Benchmark for AgTaF6 (P42/mcm)

Lattice constant c. Calculations give 9.335 Å with r2SCAN meta-GGA and 9.419 Å with DFT (PBEsol). Experiment gives 9.605 Å (diffraction).

Lattice constant a. Calculations give 5.005 Å with r2SCAN meta-GGA and 5.011 Å with DFT (PBEsol). Experiment gives 4.995 Å (diffraction).

Volume. Calculations give 14.78 Å³/atom with DFT (PBEsol), 14.61 Å³/atom with PET-MAD-S 1.6 (machine-learned potential), 15.4 Å³/atom with mBEEF, 16 Å³/atom with DFT (PBE), 14.72 Å³/atom with r2SCAN0+SOC, 15.69 Å³/atom with SevenNet-0 (machine-learned potential), 14.7 Å³/atom with r2SCAN meta-GGA, 14.3 Å³/atom with r2SCAN+rVV10, 15.12 Å³/atom with SG4 and 15.69 Å³/atom with HSE06 hybrid DFT. Measurements give 14.98 Å³/atom (diffraction).